Calculated properties

crystal; space group; case; functional; volume [Å³ per atom]; measured
hafnium titanate (HfTiO4); P-4m2; -; DFT (r2SCAN); 10.4; -
Ba2TiNbO6; P-3m1; -; DFT-PBEsol; 14.8; -
Cu2SeBr2; Pmmm; -; rev-vdW-DF2; 26.2; -
MgZnPI; P3m1; +0.8% biaxial strain in the (0001) plane; DFT-PBEsol; 28.1; -
SrHg2Si2; Imm2; -; SevenNet-l3i5 (machine-learned potential); 23.3; -
NbTiN2; P4/mmm; -; SevenNet-0 (machine-learned potential); 10.4; -
LiCaGa; P-6m2; -; DFT (r2SCAN); 23.3; -
CuAl3; P4/mmm; -; EAM (force field); 15.5; -
Mg2Zn5O7; Cm; (001) biaxial strain, ε = +2.4%; SevenNet-0 (machine-learned potential); 12.7; -
marcasite-type osmium diantimonide; -; +1% uniaxial strain parallel to [100]; DFT-PBEsol; 21.4; unstrained OsSb2 (Pnnm): volume = 20.95 Å³/atom (diffraction)
Ge2Si; P3m1; -; DFT-PBEsol; 21.9; -
Pb2SnTiO6; P4mm; -; MACE-MPA-0 (machine-learned potential); 13.6; -